{"formula": "Ir6 Pt1", "sg": "Immm, No. 71", "case": "cobalt atom occupying a platinum lattice site, 25% Co-doped", "xc": "r²SCAN", "electronic DOS in a window of about ±0.4 eV centered on the Fermi energy [states/eV per atom]": 0.932, "spin polarization around the Fermi energy [%]": -0.33, "largest single-site spin moment (m_max) [μB]": 2.042}
{"formula": "B1 La1 N1 Ni1", "sg": "P4/nmm, No. 129", "case": "zinc atom occupying a nickel lattice site, site fraction 1/8", "xc": "GGA-PBE", "electronic DOS in a window of about ±0.4 eV centered on the Fermi energy [states/eV per atom]": 0.453}
{"formula": "Hf1 S1 Se3 Ti1", "sg": "P3m1, No. 156", "case": "antimony atom occupying a selenium lattice site (site 3 of 3), site fraction 1/12", "xc": "optB88-vdW", "electronic DOS in a window of about ±0.4 eV centered on the Fermi energy [states/eV per atom]": 0.309}
{"formula": "ordered In0.5Ga0.5Bi", "sg": "R-3m, No. 166", "xc": "r²SCAN", "electronic DOS in a window of about ±0.4 eV centered on the Fermi energy [states/eV per atom]": 0.539}
{"formula": "D023 HfAl3", "sg": "I4/mmm", "xc": "r²SCAN", "electronic DOS in a window of about ±0.4 eV centered on the Fermi energy [states/eV per atom]": 0.257}
{"formula": "Fe3 Sn1", "sg": "Fm-3m, No. 225", "case": "neutral iron-on-tin antisite, 32-atom simulation cell", "xc": "GGA-PBE", "electronic DOS in a window of about ±0.4 eV centered on the Fermi energy [states/eV per atom]": 0.868, "spin polarization around the Fermi energy [%]": -33.41, "net μ_spin per cell [μB]": 53.45, "largest single-site spin moment (m_max) [μB]": 2.546}
{"formula": "Ti4HgPbC2", "sg": "P-6m2", "case": "neutral Ti vacancy (site 2 of 2), 32-atom cell", "xc": "AM05", "electronic DOS in a window of about ±0.4 eV centered on the Fermi energy [states/eV per atom]": 0.532}
{"formula": "H4 Nb1 Ti1", "sg": "R-3m, No. 166", "case": "molybdenum atom occupying a titanium lattice site, site fraction 1/4", "xc": "optB88-vdW", "electronic DOS in a window of about ±0.4 eV centered on the Fermi energy [states/eV per atom]": 0.377}
{"formula": "Al2 Nb1 Ru4 Ti1", "sg": "R-3m, No. 166", "xc": "GGA-PBE", "electronic DOS in a window of about ±0.4 eV centered on the Fermi energy [states/eV per atom]": 0.469}
{"formula": "tetragonal diiron boride", "xc": "r²SCAN", "electronic DOS in a window of about ±0.4 eV centered on the Fermi energy [states/eV per atom]": 0.469, "spin polarization around the Fermi energy [%]": -39.78, "largest single-site spin moment (m_max) [μB]": 2.417, "experiment": "ordered moment = 1.9 μB (tetragonal CuAl2-type, for Fe)"}
{"formula": "Si2CGe", "sg": "R3m", "case": "neutral Si-on-Ge antisite, 28-atom cell", "xc": "GGA-PBEsol", "electronic DOS in a window of about ±0.4 eV centered on the Fermi energy [states/eV per atom]": 0.213}
{"formula": "Al4 Co2 Pt1 Ru1", "sg": "Cmmm, No. 65", "case": "neutral aluminum-on-platinum antisite, -1.5% biaxial strain in the (001) plane ({100} in the parent tetragonal cell), 32-atom supercell", "xc": "LDA", "electronic DOS in a window of about ±0.4 eV centered on the Fermi energy [states/eV per atom]": 0.407}